Fe2Co3PtNi2 [Pmmm]
functional: rVV10
net magnetic moment: 1.45 μB per atom

wurtzite ZnTe
functional: revPBE
computed smallest direct gap: 1.487 eV
experimental value: ZnTe (P63mc): band gap 2.3 eV (nanostructure, micro-photoluminescence of single nanowires at room temperature)

Cu2Fe2AsSb [#99]
functional: PBE
volume: 15.1 Å³ per atom

Ge2SbGaTe5 [#156], -1.5% isotropic strain within the (0001) plane
functional: LDA
density of states within about 0.2 eV of the Fermi level: 0.322 states/eV per atom

FeB-type MnB [#62], magnetic ordering: ferromagnetic
functional: PBE
net magnetic moment: 0.94 μB per atom
experimental value: MnB (Pnma): saturation moment per atom 0.96 μB (extrapolated to 0 K)

CdZnSe2 [#186]
functional: PBEsol
volume: 25.2 Å³ per atom

CsAgO [#139], initialized in the I4/m phase
functional: SevenNet-l3i5 (machine-learned potential)
volume: 28.7 Å³ per atom
experimental value: volume 26.96 Å³/atom (diffraction)

B2 TiRu [#221]
functional: SevenNet-0 (machine-learned potential)
remark: without LO-TO splitting
highest zone-center phonon frequency: 148 cm⁻¹

Cu4Co3Ni [P4/mmm]
functional: MACE-MPA-0 (machine-learned potential)
elastic constant C44: 108.8 GPa

K2CaC2O6 [#166]
functional: PBE+D4
mean electron effective mass: 1.08 electron masses

ThMoB4 [#65]
functional: PET-MAD-S 1.6 (machine-learned potential)
remark: without LO-TO splitting
highest zone-center phonon frequency: 859 cm⁻¹

TaGe [#194]
functional: PBE
volume: 22.2 Å³ per atom